First-principles data

Q: What does r2SCAN give for Föppl-structure dilithium peroxide?
A: The mean atomic volume is 7.9 A^3/atom.
In experiments on it, the volume is 8.37 Å³/atom (diffraction).

Q: What does LDA give for CaAgIn5 in P4/mmm?
A: The mean atomic volume is 23.3 A^3/atom.

Task: estimate the r2SCAN+SOC result for TiIrGa5 in P4/mmm.
Answer: mean atomic volume 16.1 A^3/atom

Task: estimate the vdW-DF-cx result for 3R-MoSe2 in R3m.
Answer: mean atomic volume 20.5 A^3/atom

Q: What does r2SCAN give for AlGa2PAs2 in I-4m2 (+2% uniaxial strain along [100])?
A: The mean atomic volume is 22.2 A^3/atom.

Q: What does PBEsol give for Sc6WO12 in R-3?
A: The mean atomic volume is 11.2 A^3/atom.
In the lab, it shows a volume of 11.64 Å³/atom (diffraction).

Q: What does PBEsol+D3(BJ) give for Mg2Cd5S7 in R3m?
A: The mean atomic volume is 23.7 A^3/atom.

Task: estimate the PBEsol result for Cd3HgSe4 in P3m1.
Answer: mean atomic volume 28.3 A^3/atom